First-principles data

Task: estimate the MS2 result for C4H3Cl2NS [P21/c, no. 14] (under an applied pressure of 3 GPa).
Answer: calculated bandgap 3.11 eV

Task: estimate the DD-PBE0 result for C5H16N2O10P2 [P-1, no. 2] (under an applied pressure of 2 GPa).
Answer: calculated bandgap 7.39 eV

Task: estimate the r2SCAN+rVV10 result for Mo2SSe3 [Pmn21].
Answer: calculated bandgap 1.04 eV

Task: estimate the LDA result for Mg2GeO4 [I-42d, no. 122] (+1.5% biaxial strain parallel to (001)).
Answer: calculated bandgap 3.19 eV
In experiments on Mg2GeO4 (spinel, Fd-3m), the optical gap is 5.1 eV (film, spectroscopic ellipsometry).

Q: What does SOGGA give for Ni3AuSe [Pm-3m]?
A: The calculated bandgap is 0.00 eV.

Task: estimate the LDA result for TiAu3 [Pmmn].
Answer: calculated bandgap 0.00 eV

Q: What does HSE06+D3 give for C6H9BrN2Se2 [C2/c] (on the lattice of C6H9BrN2S2)?
A: The calculated bandgap is 3.33 eV.

Task: estimate the LDA result for Ba2SnI6 [R-3m] (on the lattice of Sr2SnI6).
Answer: calculated bandgap 1.69 eV

Task: estimate the r2SCAN result for UNiP2 [P4/nmm, no. 129] ((001) in-plane biaxial strain of +1.5%, no out-of-plane cell relaxation).
Answer: calculated bandgap 0.00 eV

Task: estimate the HSE06 result for Y4PtGa3 [Imm2, no. 44].
Answer: calculated bandgap 0.00 eV

Q: What does WC give for Ag2Se [P-3m1]?
A: The calculated bandgap is 0.00 eV.
In the lab, Ag2Se (P212121) shows a band gap of 0.2 eV (polycrystal).

Q: What does HSE06 give for TaV2Ni6Zn3 [Cmmm]?
A: The calculated bandgap is 0.00 eV.

Q: What does HSE06 give for CrPt9Au2 [P4/mmm, no. 123] (using the CrPt9Cu2 cell parameters)?
A: The calculated bandgap is 0.00 eV.

Q: What does HSE06 give for Fe2Ga2O5 [P-3m1, no. 164]?
A: The calculated bandgap is 0.00 eV.

Task: estimate the HSE06 result for NbSe [P-6m2, no. 187] (using the NbS cell parameters).
Answer: calculated bandgap 0.00 eV

Task: estimate the HSE06 result for tetragonal SrZrO3 [I4/mcm, no. 140].
Answer: calculated bandgap 5.24 eV

Q: What does r2SCAN+rVV10 give for Co2PtNi [P4/mmm, no. 123] (-2.4% biaxial strain parallel to (001))?
A: The calculated bandgap is 0.00 eV.

Task: estimate the B3LYP result for ordered In0.625Ga0.375P0.5As0.5 [Cm, no. 8].
Answer: calculated bandgap 1.32 eV

Task: estimate the PBEsol result for Pd2Ni3In2 [C2/m, no. 12] (under +3% shear between [100] and [010]).
Answer: calculated bandgap 0.00 eV

Task: estimate the PBEsol result for ordered CuGa0.2Al0.8 [P4/mmm, no. 123].
Answer: calculated bandgap 0.00 eV

Task: estimate the evGW0@r2SCAN result for ordered Cd0.5Zn0.5Se0.25Te0.75 [Amm2, no. 38].
Answer: calculated bandgap 1.20 eV

Task: estimate the evGW0@PBEsol result for Hf2TeSeH2Br2 [Pm].
Answer: calculated bandgap 2.49 eV

Q: What does HSE12 give for MnNiAl2 [P4/mmm, no. 123]?
A: The calculated bandgap is 0.00 eV.

Q: What does DD-RSH-CAM give for C5FeSe5 [C2/c, no. 15]?
A: The calculated bandgap is 2.68 eV.

Q: What does HISS+SOC give for Ag2CdSnSTe3 [Cm] (Cm order with 67% unlike pairs)?
A: The calculated bandgap is 0.84 eV.

Q: What does HSE06 give for ordered InSb0.5As0.5 [P-6m2, no. 187] (under an applied pressure of 1 GPa)?
A: The calculated bandgap is 0.00 eV.
In the lab, InSb0.5As0.5 (alloy, zinc blende, F-43m) shows a band gap of 0.11 eV (film, 5 K, magneto-infrared transmission).

Task: estimate the HSE06 result for Cu2ZnSi2 [C2/m, no. 12] (-1% biaxial strain parallel to (001)).
Answer: calculated bandgap 0.00 eV

Q: What does PBEsol give for Pt6InSb [P4/mmm]?
A: The calculated bandgap is 0.00 eV.

Q: What does r2SCANh give for Ba2MgUO6 [Fm-3m] (+1% biaxial strain in the (111) plane)?
A: The calculated bandgap is 3.29 eV.

Task: estimate the HSE06 result for AgCuS2 [P21/c].
Answer: calculated bandgap 0.00 eV

Task: estimate the HSE12 result for CoPd2Ni2 [I4mm, no. 107].
Answer: calculated bandgap 0.00 eV

Q: What does HSEsol give for Co6Mg3Al2Si [Immm] (at 3 GPa)?
A: The calculated bandgap is 0.00 eV.